Measurements on Mg2GeO4 (spinel, Fd-3m) find an optical gap of 5.1 eV (film, spectroscopic ellipsometry). According to DFT (LDA), spinel magnesium orthogermanate has a calculated widest gap near the Fermi level of 3.343 eV and a calculated gap between filled and empty levels of 3.343 eV.
Experiment gives BaSe3 (P-421m) a band gap of 1.6 eV (powder, optical absorption edge). At the hybrid DFT (HSE06) level, barium triselenide (P2<sub>1</sub>2<sub>1</sub>2) shows a calculated widest gap near the Fermi level of 1.212 eV and a calculated gap between filled and empty levels of 1.212 eV.
As measured, In5P2As3 (alloy, F-43m) has a band gap of 0.79 eV (film, 77 K, photoluminescence). At the hybrid DFT (HSE06) level, neutral P on the In site (site 2 of 5) in In<sub>5</sub>P<sub>2</sub>As<sub>3</sub> (Cm) (30-atom cell) (remark: doubtful) shows a calculated widest gap near the Fermi level of 0.689 eV and a calculated gap between filled and empty levels of 0.689 eV.
At the DD-PBE0 level, neutral Bi on the Cr site in BiCrF<sub>6</sub> (R-3) (32-atom cell) shows a calculated widest gap near the Fermi level of 6.781 eV, a calculated gap between filled and empty levels of 6.781 eV, a net spin moment of the cell of 9 μB and a largest spin moment on one atom of 2.585 μB.
At the hybrid DFT (HSE06) level, neutral Si on the Ge site (6-fold site) in SnGe<sub>3</sub>Si<sub>2</sub>N<sub>8</sub> (C2/m) (28-atom cell) shows a calculated widest gap near the Fermi level of 3.081 eV and a calculated gap between filled and empty levels of 3.081 eV.
According to DFT (LDA), a neutral Sc vacancy (site 4 of 4) in Sc<sub>5</sub>In<sub>2</sub>AlN<sub>8</sub> (C222) (48-atom cell) has a calculated widest gap near the Fermi level of 1.312 eV and a calculated gap between filled and empty levels of 0.000 eV.
According to hybrid DFT (HSE06), a neutral Sn-on-Sc antisite in ScAgSn2Se4 (P2/m) (32-atom cell) has a calculated widest gap near the Fermi level of 0.650 eV and a calculated gap between filled and empty levels of 0.000 eV.
According to hybrid DFT (HSE06), CaHOAt (C2/m) has a calculated widest gap near the Fermi level of 3.586 eV and a calculated gap between filled and empty levels of 3.586 eV.
As measured, CdS (phase not stated) has a band gap of 2.4 eV (direct, bulk). At the revM06 level, CdS (R3m) shows a calculated widest gap near the Fermi level of 3.457 eV and a calculated gap between filled and empty levels of 3.457 eV.
According to hybrid DFT (HSE06), In substituting for Pt in PtN2 (Pa-3) (1 in 16) has a calculated widest gap near the Fermi level of 1.935 eV and a calculated gap between filled and empty levels of 0.000 eV.
At the DD-PBE0 level, a neutral H vacancy (site 2 of 2) in orthorhombic BaH<sub>4</sub>P<sub>2</sub>O<sub>8</sub> (60-atom cell) (remark: doubtful) shows a calculated widest gap near the Fermi level of 5.065 eV.
At the r2SCAN+rVV10 level, Mg<sub>2</sub>Zn<sub>3</sub>SSe<sub>4</sub> (R3m) shows a calculated widest gap near the Fermi level of 2.164 eV and a calculated gap between filled and empty levels of 2.164 eV.
At the HSE06+D3 level, a neutral F vacancy in BSF (P2<sub>1</sub>/m) (24-atom cell) (remark: doubtful) shows a calculated widest gap near the Fermi level of 2.281 eV.
According to RS-DDH, Cs<sub>2</sub>LaLuS<sub>4</sub> (P-3m1) has a calculated widest gap near the Fermi level of 3.659 eV and a calculated gap between filled and empty levels of 3.659 eV.
According to DFT (r2SCAN), a S-for-Br substitution (site 2 of 2) in Cs<sub>4</sub>HClBr<sub>2</sub> (P2/m) (1 in 8) has a calculated widest gap near the Fermi level of 3.408 eV and a calculated gap between filled and empty levels of 0.189 eV.
At the N12-SX level, HgZn<sub>2</sub>S<sub>3</sub> (R3) shows a calculated widest gap near the Fermi level of 2.122 eV and a calculated gap between filled and empty levels of 2.122 eV.